- rhombohedral CoNi3 (space group R-3m), +1.6% biaxial strain in the (0001) plane: DFT-r2SCAN N(E) within ~0.2 eV of EF 1.123 states/eV per atom, mean carrier speed at the Fermi energy 3.287 10⁵ m/s, spin polarization near the Fermi level -75.00 %, highest spin moment of any atom 1.960 Bohr magnetons, E_strain 8.256 meV per atom, avg. in-plane stress (+ = tension) 7.217 GPa [experiment: unstrained CoNi3 (alloy, Fm-3m): ordered moment 1.9 μB (for Co, neutron diffuse scattering)]
- HfScAu8Zn2 (space group P-1): DFT-PBEsol lowest optical phonon frequency at Γ (imaginary shown as negative) 41.93 cm-1
- tetragonal HgNaS4Sb (space group I-4): DFT-HSE06 formation energy from the elements -0.42 eV/atom
- tetragonal CaGeTa (space group P4/nmm): MS1 formation energy from the elements -0.39 eV/atom